Computed values

a (112̄0)-oriented ordered GaAs₀.₅Sb₀.₅ surface [P3m1] (4.2 Å thick) was studied in revPBE+D3(BJ), where its calculated Eg equals 1.61 eV. When bulk GaAs0.5Sb0.5 (alloy, F-43m) is measured, the band gap is 0.81 eV.

Within HSE06@PBE, a (010)-oriented ordered AlAs₀.₇₅Sb₀.₂₅ surface [Cm] (6.2 Å thick) is found to have a conduction band minimum below the vacuum level of 4.76 eV.

Within r²SCAN+rVV10, an As substitutional on C (As_C) (next to 1 Hf and 3 Si) in HfSiC₂ [R3m] (1 out of 14) (remark: doubtful: it includes the strain energy of another functional's geometry) is found to have a substitution energy E_sub of -0.27 eV.

Co3Se4 [C2/m] was studied in SevenNet-0 (machine-learned potential), where its volume equals 16.3 Å³ per atom. When Co3Se4 (C2/m) is measured, the volume is 16.40 Å³/atom (diffraction).

A slab model of the (010) surface of Y₃Sc₂InN₆ (~7 Å thick ({110} of the parent tetragonal lattice)) was studied in PBE, where its IP equals 3.29 eV.

An isolated sheet of SnSSe [P2₁/m] (2-layer-thick film) was studied in PBE+D3(BJ), where its average nearest-neighbor distance ⟨dNN⟩ equals 2.627 Å, its vertical distance between the top and bottom atoms equals 9.329 Å and its average layer-to-layer distance equals 5.981 Å.

Within PW91, tungsten is found to have a near-Fermi-level density of states (DOS, window half-width ≈ 0.2 eV) of 0.458 states/eV per atom and a mean magnitude of the group velocity on the Fermi surface of 8.113 10⁵ m/s.

ordered Zn₀.₅Cd₀.₅Rh₂O₄ [F4̄3m] was studied in SevenNet-l3i5 (machine-learned potential), where its E_f equals -0.85 eV atom⁻¹.

Within rev-vdW-DF2, a slab model of the (110) surface of radium (approximately 11 Å thick, with Ba on the outermost Ra sites) is found to have an E_vac − EF of 2.58 eV.

Within PBE0@PBE, a (112̄0)-oriented ordered Ga₀.₅Al₀.₅BN₂ surface [P3m1] (5.8 Å thick) is found to have a calculated direct band gap of 3.981 eV.

Within r²SCAN, a neutral Te antisite on the Pt site (Te_Pt) in maslovite (PtBiTe) (24-atom cell, chemical potentials of the pure elements) is found to have a formation energy of 2.29 eV.

Within PBE, the neutral Zn vacancy (V_Zn) (next to 3 S and 1 Se) in ordered ZnS₀.₅Se₀.₅ [R3m] (cell size N_atoms = 28) (remark: doubtful: the moment doesn't fit the electron count, so bands are partly filled on this k-mesh) is found to have a cell spin magnetic moment of 0.522 μ_B and a largest on-site spin moment of 0.077 μ_B.

Within r²SCAN, a Cd substitutional on Al (Cd_Al) (5-fold site) in alumina [R3m] (1 out of 14) is found to have an a-axis length of 3.047 Å, a c-axis lattice parameter of 17.60 Å, an average nearest-neighbor distance at the 5-coordinate dopant site of 2.083 Å and a volumetric strain based on volume per atom of 4.610 %.

Within PBE+D3(BJ), an isolated sheet of LuScO₂Br₂ [P4mm] (2-layer-thick film) is found to have a cleavage energy Ecl of 0.34 J/m^2.

willemite-II silicon nitride was studied in PBE0, where its calculated widest gap in the density of states around EF equals 6.252 eV and its calculated E_LUMO − E_HOMO equals 6.252 eV. Experimentally, Si3N4 (amorphous) has a band gap of 5.0 eV (approximate value).

ordered In₀.₁₂₅Ga₀.₈₇₅Sb [P4̄m2] (far configuration) was studied in PBE, where its calculated E_LUMO − E_HOMO equals 0.000 eV.

Within PBEsol, the (11-20) surface of Mo3Ru3Co [R3m] (4.0 Å film) is found to have a near-Fermi-level density of states (DOS, window half-width ≈ 0.2 eV) of 1.246 states/eV per atom, a spin polarization P close to the Fermi level of -7.54 % and a largest on-site spin moment of 1.353 μ_B.

Within PBE, the neutral Bi vacancy (V_Bi) in Au₂Bi [Fd3̄m] (cell size N_atoms = 24) is found to have an average outward breathing displacement of the defect's nearest neighbours of -0.050 Å and a maximum host-atom displacement of 0.117 Å.

Within r²SCAN, an isolated sheet of SnGeRhVTe₆ is found to have a largest on-site spin moment of 1.896 μ_B.

Within MACE-MPA-0 (machine-learned potential), a neutral Si vacancy (site 9 of 11) in GeSi11 [Cm] (36-atom cell, Si-rich) is found to have a formation energy of 2.75 eV.

A neutral C vacancy in smithsonite (ZnCO3) [R-3c] (40-atom cell) was studied in PBEsol, where its cell spin magnetic moment equals 4 μ_B and its largest on-site spin moment equals 0.996 μ_B.

Within HSE06@PBE, a (010)-oriented Cd₂HgSTe₂ surface [Imm2] (6.7 Å thick) is found to have a calculated direct band gap of 1.466 eV.

Within LDA, orthorhombic lead fluoride is found to have a calculated widest gap in the density of states around EF of 4.123 eV and a calculated E_LUMO − E_HOMO of 4.123 eV. When PbF2 (Fm-3m) is measured, the band gap is 5.84 eV (298 K, reflectance).

CdTl₄As₄Se [R3m] was studied in PBE, where its ρ_calc equals 6.839 g/cm^3, its average nearest-neighbor distance ⟨dNN⟩ equals 2.724 Å, its a-axis length equals 4.487 Å, its c-axis lattice parameter equals 54.66 Å and its average bond length from Tl to its 4 closest atoms equals 2.748 Å.

A neutral Si antisite on the Sn site (Si_Sn) in ordered Sn₀.₂₅Si₀.₇₅ [Cmcm] (supercell of 32 atoms, under silicon-rich conditions) was studied in LDA (remark: doubtful: it includes the strain energy of another functional's geometry), where its formation energy equals 0.51 eV.

A neutral Ga antisite on the Al site (Ga_Al) in GaAlO₃ [R3c] (cell size N_atoms = 40) was studied in PBE0, where its calculated widest gap in the density of states around EF equals 6.457 eV and its calculated E_LUMO − E_HOMO equals 6.457 eV. As measured, GaAlO3 (alloy, R-3c) has a band gap of 6.45 eV (film, XPS energy-loss onset).

A Cu substitutional on Cd (Cu_Cd) (next to 1 S and 3 Se) in Cd₂Zn₄S₅Se [P3m1] (1 out of 6) was studied in PET-MAD-S 1.6 (machine-learned potential), where its substitution energy E_sub equals 0.97 eV.

The (110) surface of CeS [Fm-3m] (5.9 Å film) was studied in revPBE (remark: doubtful: it includes the strain energy of another functional's geometry), where its E_surf equals 1.04 J/m^2.

ordered In₀.₇₅Ga₀.₂₅P [Cm] was studied in HSE06@PBE, where its calculated direct band gap equals 1.312 eV. Measurements on In0.75Ga0.25P (P63mc) find a band gap of 1.6 eV (nanostructure, 10 K, photoluminescence assigned to band-to-band emission).

a (111)-oriented silicon surface (H-passivated thin film, t = 6.3 Å) was studied in LDA, where its IP equals 5.01 eV.

Within PBEsol, a (100) film of NaZnSb (about 11 Å thick, with Li for the outermost Na) is found to have an IP of 4.13 eV.

CdO [Fm-3m] was studied in HSEsol, where its calculated widest gap in the density of states around EF equals 0.667 eV and its calculated E_LUMO − E_HOMO equals 0.667 eV. When it is measured, the optical gap is 2.1 eV (mostly optical data, may exceed electronic gap).